| Formula | Space group | observed | Functional | Result |
|---|---|---|---|---|
| rhombohedral B6P | R-3m | a = 5.984, c = 11.85 Å (rhombohedral) | MS2 | unit-cell parameter a 5.959 Å; lattice constant c 11.793 Å |
| tetragonal Rh-Sn compound RhSn2 | I4/mcm | a = 6.41, c = 5.65 Å (CuAl2 type (C16)) | OFR2 | unit-cell parameter a 6.401 Å; lattice constant c 5.691 Å |
| galena (PbS) | Fm-3m | a = 5.92 Å (galena) | PBE+D3 | unit-cell parameter a 5.933 Å |
| skutterudite RhAs3 | - | a = 8.443 Å | HSE06+D3 | unit-cell parameter a 8.353 Å |
| Rb3Ta2AsS11 | Cc | - | r2SCAN+D4 | unit-cell parameter a 14.548 Å; unit-cell edge length b 12.920 Å; lattice constant c 9.653 Å; interaxial angle β 99.17 degrees |
| trigonal Te | P3121 | a = 4.45, c = 5.92 Å (hexagonal) | PBE | unit-cell parameter a 4.517 Å |
| RbBiGeS4 | P21/c | - | r2SCAN | unit-cell parameter a 6.657 Å; unit-cell edge length b 6.913 Å; lattice constant c 18.087 Å; interaxial angle β 108.11 degrees |
| double perovskite Ba2NiWO6 | - | a = 8.067 Å (powder XRD) | PBE | unit-cell parameter a 8.128 Å |
| SmRh2 | Fd-3m | a = 7.54 Å (MgCu2 type, Sm-rich) | AM05 | unit-cell parameter a 7.490 Å |
| delta-AuSn | P63/mmc | a = 4.322, c = 5.523 Å (NiAs-type hexagonal, literature experimental structure) | HSE06 | unit-cell parameter a 4.371 Å; lattice constant c 5.596 Å |
| orthorhombic Ba2BiInSe5 (barium bismuth indium selenide) | Cmc21 | a = 4.328, b = 19.117, c = 13.181 Å (293 K, diffraction, on the paper's own axes) | B3LYP | unit-cell parameter a 4.393 Å; unit-cell edge length b 19.803 Å; lattice constant c 13.625 Å |
| α-Na2MoO4 | - | a = 9.109 Å (298 K, time-of-flight neutron powder diffraction) | r2SCAN | unit-cell parameter a 9.067 Å |
| orthorhombic Pr-Ni compound PrNi | Cmcm | a = 3.831, b = 10.543, c = 4.369 Å (diffraction, on the paper's own axes) | optB86b-vdW | unit-cell parameter a 3.829 Å; unit-cell edge length b 10.552 Å; lattice constant c 4.313 Å |
| monoclinic Tl2Hg3Te4 (thallium mercury telluride) | C2/c | - | HSE06+D3 | unit-cell parameter a 12.397 Å; unit-cell edge length b 7.401 Å; lattice constant c 13.398 Å; interaxial angle β 117.32 degrees |
| Rb2TeI6 | Fm-3m | - | MS2 | unit-cell parameter a 11.720 Å |
| rock-salt AgBr | - | a = 5.77 Å (sodium chloride structure, 298 K) | BEEF-vdW | unit-cell parameter a 5.941 Å |
| orthorhombic La2ZrS5 (lanthanum zirconium sulfide) | Pnma | a = 11.478, b = 8.201, c = 7.38 Å (100 K, diffraction, on the paper's own axes) | vdW-DF3-opt2 | unit-cell parameter a 11.381 Å; unit-cell edge length b 8.227 Å; lattice constant c 7.357 Å |
| Ag3VO4 | C2/c | a = 10.176, b = 4.978, c = 10.214 Å (single crystal, 100 K, single-crystal X-ray diffraction, on the paper's own axes) | r2SCAN | unit-cell parameter a 10.086 Å; lattice constant c 10.208 Å; interaxial angle β 115.71 degrees |
| defect chalcopyrite CdIn2Te4 | I-4 | a = 6.205, c = 12.401 Å (diffraction) | PBEsol | unit-cell parameter a 6.250 Å; lattice constant c 12.371 Å |
| orthorhombic CsOH | Cmc21 | - | vdW-DF-cx | unit-cell parameter a 4.306 Å; unit-cell edge length b 11.268 Å; lattice constant c 4.407 Å |
| CsSbS2 | P21/c | a = 7.715, c = 7.059 Å (structure determination, on the paper's own axes) | r2SCAN | unit-cell parameter a 7.813 Å; unit-cell edge length b 9.889 Å; lattice constant c 7.128 Å; interaxial angle β 101.54 degrees |
| orthorhombic BaSn2S5 (barium tin sulfide) | Pccn | a = 6.674, b = 10.607, c = 11.394 Å (293 K, diffraction, on the paper's own axes) | r2SCAN | unit-cell parameter a 6.712 Å; unit-cell edge length b 10.766 Å; lattice constant c 11.604 Å |
| hcp Dy | P63/mmc | a = 3.578, c = 5.648 Å (hcp, X-ray diffraction) | PBE | unit-cell parameter a 3.619 Å; lattice constant c 5.631 Å |
| hexagonal CsMnBr3 (cesium manganese bromide) | P63/mmc | a = 7.618, c = 6.519 Å (powder X-ray diffraction) | LDA | unit-cell parameter a 7.334 Å; lattice constant c 6.141 Å |